Computed values

Within DFT-HSE06, IrBaK2O4 [I-4m2] ((001) biaxial strain, ε = +1%) is found to have a net magnetic moment of 0.00 μB per atom. Sc3Hf2TaRu6 [Cmmm] was studied in SevenNet-l3i5 (machine-learned potential), where its shear modulus (Hill average) equals 54.24 GPa, its Young's modulus (Hill average) equals 148.7 GPa, its Poisson's ratio (Hill average) equals 0.370, its longitudinal speed of sound in a polycrystal equals 4.955 km/s, its transverse speed of sound in a polycrystal equals 2.248 km/s and its elastic Debye temperature equals 296.4 K. Within DFT-r2SCAN, TaCaO2 [C2/m] is found to have a density of states within about 0.4 eV of the Fermi level of 0.233 states/eV per atom. UPSe [P4/nmm] (+0.8% uniaxial deformation along [001]) was studied in DFT-PBEsol, where its mean transverse strain equals -0.221 %. IrSbP [P21/c] (+1.6% biaxial strain in the (001) plane) was studied in SevenNet-0 (machine-learned potential), where its energy relative to the unstrained cell equals 4.272 meV/atom and its mean in-plane stress, positive in tension equals 2.239 GPa. Ti2Mo2Se3Te5 [Cm] (at 8 GPa) was studied in r2SCAN+rVV10, where its lattice constant a equals 26.08 Å, its lattice constant b equals 3.366 Å, its lattice constant c equals 6.001 Å, its density equals 7.519 g/cm³, its mean distance to the nearest neighbour equals 2.578 Å and its mean distance from the Ti site to its 6 nearest neighbours equals 2.646 Å. VW3Se3Te5 [P3m1] was studied in DFT-r2SCAN, where its net magnetic moment equals 0.08 μB per atom. Within DFT (LDA), C18H22Al2O4Se2 [P-1] (1 GPa) is found to have a theoretical band gap of 3.42 eV. TiCuF6 [P-31c] was studied in DFT-PBEsol, where its volume equals 12.1 Å³ per atom. Within DFT-HSE06, GaAu2Sc3 [P4/mmm] is found to have a theoretical band gap of 0.00 eV. Within vdW-DF3-opt2, C4H8N10O8 [P-1] (remark: doubtful) is found to have a mean electron effective mass of 4.55 electron masses. TlKO [C2/m] (-1.2% uniaxial deformation along [010]) was studied in PET-OMat-S (machine-learned potential), where its energy relative to the unstrained cell equals 0.432 meV/atom and its uniaxial stress, positive in tension equals -0.485 GPa. CaN6 [Fddd] ((100) biaxial strain, ε = -3.6%) was studied in B3PW91, where its theoretical band gap equals 4.93 eV. Within DFT-PBEsol, YTi3N4 [P63/mmc] is found to have an elastic constant C33 of 491.9 GPa, an elastic constant C44 of 188.1 GPa, a Poisson's ratio (Hill average) of 0.223, a longitudinal speed of sound in a polycrystal of 9.187 km/s, a transverse speed of sound in a polycrystal of 5.484 km/s and an elastic Debye temperature of 831.0 K. Within optB88-vdW, PdTe [Fm-3m] is found to have a theoretical band gap of 0.00 eV. Experiment gives PdTe (P63/mmc) a band gap of 0 eV (a metal, no gap). Within DFT-PBEsol, SnLa4PTe2 [P2/m] is found to have a formation energy of -1.41 eV per atom. VKCl6 [F-43m] (uniaxial strain ∥ [111]: +2%, transverse dimensions constant) was studied in DFT-r2SCAN (remark: doubtful), where its hole mass (harmonic mean over directions) equals 1.681 m_e. GdSH [P4/nmm] (6 GPa) was studied in SevenNet-0 (machine-learned potential) (remark: doubtful: it relaxed to a cell whose proportions differ from the given one's by over 8%), where its volume equals 14.6 Å³ per atom. Within SevenNet-0+D3(BJ) (machine-learned potential), Zn2Hg2SeTe3 [P3m1] is found to have an elastic constant C44 of 8.66 GPa, a Poisson's ratio (Hill average) of 0.401, a longitudinal speed of sound in a polycrystal of 2.945 km/s, a transverse speed of sound in a polycrystal of 1.196 km/s and an elastic Debye temperature of 129.5 K. AgCu6Ge [P-6m2] was studied in DFT-PBEsol, where its formation energy equals 0.01 eV per atom. Within DFT-PBEsol, Zn4Cd6Sr [P-6m2] is found to have a density of states within about 0.4 eV of the Fermi level of 0.285 states/eV per atom. Within PBEsol+DMFT, CrMo2Zr2C5 [R3m] (+2% uniaxial deformation along [0001]) is found to have a largest lasting moment of a d shell in the paramagnet of 1.634 μB and a largest instantaneous moment of a d shell of 2.407 μB. Within DFT-r2SCAN, PdNiCo2 [P4/nmm] is found to have a volume of 11.9 Å³ per atom. Pt3SnMoSe10 [P3m1] was studied in DFT-r2SCAN, where its theoretical band gap equals 0.00 eV.